Q: What does DFT (PBEsol) give for a (100) film of PdZrAs2 (about 8 Å thick (on the ordered crystal's own axes))?
A: The lattice constant a is 3.863 Å, the lattice constant b is 9.186 Å, the mean distance to the nearest neighbour is 2.590 Å and the height between the outermost atoms is 6.197 Å.

Q: What does HSE06 hybrid DFT give for BiGaHf2Pt2 (I-42d)?
A: The calculated band gap is 1.13 eV.

Task: estimate the SevenNet-0 (machine-learned potential) result for CoMo2Ni (100) (I4/mmm) (film 3.7 angstroms in thickness).
Answer: surface energy 2.16 J/m2

Q: What does r2SCAN+D3(BJ) give for the neutral zirconium vacancy (V_{Zr}) in NbTe4Zr (C2/m) (36 atoms per supercell)?
A: The density of states within about 0.4 eV of the Fermi level is 0.453 states/eV per atom.

Q: What does DFT (PBEsol) give for the (100) surface of La3Al2Sn2 (Immm) (11.0 Å film)?
A: The calculated band gap is 0.00 eV.

Q: What does LDA+U give for a neutral H vacancy (site 4 of 4) in H4MnPO5F (P-1) (24-atom cell)?
A: The net spin moment of the cell is 9 μB and the largest spin moment on one atom is 4.653 μB.

Task: estimate the DFT (PBEsol) result for the neutral gallium vacancy (V_{Ga}) (site 1 of 3) in Cu6Ga6Zr (C2/m) (26 atoms per supercell).
Answer: density of states within about 0.4 eV of the Fermi level 0.354 states/eV per atom

Q: What does EAM (force field) give for Al5Co4Fe (P4/mmm)?
A: The volume is 13.1 Å³/atom.

Q: What does HISS give for Ag8Au3 (100) (C2/m) (film 8.7 angstroms in thickness)?
A: The work function is 4.14 eV.

Task: estimate the r2SCAN meta-GGA result for cobalt replacing nickel (Co_{Ni}) (site 2 of 3) in Ni3RuTi4 (P4/mmm) (on 1 of 12 sublattice sites) (remark: doubtful: the cells may be in different spin or electronic states, so their differences needn't come from the stated change).
Answer: density of states within about 0.4 eV of the Fermi level 0.997 states/eV per atom

Task: estimate the SevenNet-0 (machine-learned potential) result for La2NiSb (010) (Pnma) (film 4.5 angstroms in thickness).
Answer: surface energy 0.64 J/m2

Q: What does DFT (PBEsol) give for Pt4Ta (001) (I4/m) (film 11.7 angstroms in thickness)?
A: The density of states within about 0.2 eV of the Fermi level is 0.760 states/eV per atom.

Task: estimate the DFT (PBEsol) result for CrCsSe2 (R-3m).
Answer: formation energy -0.75 eV/atom

Q: What does SG4 give for BiGe2O7Sb (C2) (remark: doubtful: the cell and its end members may not have kept one structure)?
A: The energy of mixing from Bi2Ge2O7 and Sb2Ge2O7 in the C2/m structure is -2.434 meV/atom.

Task: estimate the r2SCAN meta-GGA result for AlAs3In2 (110) (C222_1) (film 16.9 angstroms in thickness).
Answer: electron affinity 3.79 eV

Q: What does HSE06 hybrid DFT give for the neutral germanium vacancy (V_{Ge}) in BaGe2Rh3 (Imma) (36 atoms per supercell)?
A: The density of states within about 0.4 eV of the Fermi level is 0.339 states/eV per atom.

Task: estimate the HISS result for a slab model of the (001) surface of Hf2IrPd (~9 Å thick, indexed on the ordered crystal's axes, outermost Ir replaced by Rh).
Answer: work function 4.10 eV

Q: What does r2SCAN meta-GGA give for PtRhW (010) (Imm2) (film 9.7 angstroms in thickness)?
A: The surface energy is 3.35 J/m2.

As measured, LaNbO4 (C2/c) has an optical gap of 4.35 eV (from a fit that allows for excitons, at an unstated temperature, by diffuse reflectance, on a powder).
Q: What does GW (G₀W₀@r2SCAN) give for fergusonite LaNbO4?
A: The calculated widest gap near the Fermi level is 5.518 eV and the calculated gap between filled and empty levels is 5.518 eV.

Q: What does PET-OMat-S (machine-learned potential) give for ordered Ga0.6Al0.4P (100) (C2) (film 4.3 angstroms in thickness)?
A: The surface energy is 1.23 J/m2.

Q: What does SOGGA give for gallium replacing indium (Ga_{In}) in InMn3Pd4 (I4/mmm) (on 1 of 4 sublattice sites) (remark: doubtful: it includes the strain energy of another functional's geometry)?
A: The substitution energy is -0.36 eV.

Task: estimate the SG4 result for cadmium replacing hafnium (Cd_{Hf}) in Hf2S (P6_3/mmc) (on 1 of 16 sublattice sites).
Answer: substitution energy 1.39 eV

Q: What does BEEF-vdW give for AsGa2In4Sb5 (Pmm2)?
A: The calculated band gap is 0.00 eV.

Task: estimate the TPSS result for AuC2K (110) (P4/mmm) (film 12.0 angstroms in thickness).
Answer: ionization energy 4.86 eV